crystal, space group, theory, remark, highest phonon wavenumber at q = 0 (without LO–TO splitting) [1/cm], lab value
Na2BeF4, P21/c, r2SCAN, without LO-TO splitting, 923, -
BaAg2Se2, "I41/amd, no. 141", r²SCAN+rVV10, without LO-TO splitting, 243, -
Na2CdSnTe4, "I-42m, no. 121", r²SCAN+rVV10, without LO-TO splitting, 197, -
thallium calcium chloride, "Pnma, no. 62", r²SCAN+rVV10, without LO-TO splitting, 266, -
ScTiTaO6, Pc, r2SCAN, without LO-TO splitting, 843, -
KB5C, "P4mm, no. 99", r2SCAN, without LO-TO splitting, 1263, -
calcium phosphorofluoridate, "C2/m, no. 12", r2SCAN, without LO-TO splitting, 1159, -
β-K2CO3, C2/c, HSE06, without LO-TO splitting, 1461, -
Ca2Ta2O7, P21, r2SCAN, without LO-TO splitting, 901, -
Li2PtSe3, C2/m, r²SCAN+rVV10, without LO-TO splitting, 352, -
SrBiO2Cl, "Cmcm, no. 63", HSE06, without LO-TO splitting, 585, -
Y2SiO4(CO3), "P-1, no. 2", r2SCAN, without LO-TO splitting, 1480, -
orthorhombic plumbous fluoride, -, HSE06, without LO-TO splitting, 358, "PbF2 (Fm-3m): highest zone-centre phonon 257 cm⁻¹ (300 K, Raman scattering)"
Na11Li(PO4)4, "P-421c, no. 114", r2SCAN, without LO-TO splitting, 1097, -
caesium aluminium molybdate, "P-3m1, no. 164", HSE06, without LO-TO splitting, 1041, -
Bi(CO3)(OH), "P212121, no. 19", HSE06, without LO-TO splitting, 3696, -
elpasolite cesium lithium lanthanum chloride, -, r²SCAN+rVV10, without LO-TO splitting, 284, -
LiBaIrH6, "R3m, no. 160", r2SCAN, without LO-TO splitting, 2071, -
BaZrN2, "P4/nmm, no. 129", r2SCAN, without LO-TO splitting, 713, -
PtSnS, "Pca21, no. 29", r2SCAN, without LO-TO splitting, 330, -
KAg2SbS4, "I-42m, no. 121", r²SCAN+rVV10, without LO-TO splitting, 378, -
Sr2ScSbO6, "P21/c, no. 14", r2SCAN, without LO-TO splitting, 778, -
Tl4CaF6, "R-3, no. 148", r2SCAN, without LO-TO splitting, 392, -
lithium metagermanate, "Pna21, no. 33", r2SCAN, without LO-TO splitting, 848, -
magnesium fluosilicate, "Fm-3m, no. 225", r2SCAN, without LO-TO splitting, 740, -
Cu6SnWSe8, "F-43m, no. 216", r2SCAN, without LO-TO splitting, 288, -
MgSc2O4, "Fd-3m, no. 227", r2SCAN, without LO-TO splitting, 628, -
Na2MgGeS4, "Pc, no. 7", r²SCAN+rVV10, without LO-TO splitting, 429, -
LaO(IO3), "Cc, no. 9", r²SCAN+D4, without LO-TO splitting, 809, -
ordered K0.5Li1.5Se, "C2/m, no. 12", PBEsol, without LO-TO splitting, 498, -
Ca2LuSbO6, "P21/c, no. 14", r2SCAN, without LO-TO splitting, 732, -
LiTlRe2O8, "P-3, no. 147", r²SCAN+rVV10, without LO-TO splitting, 1011, -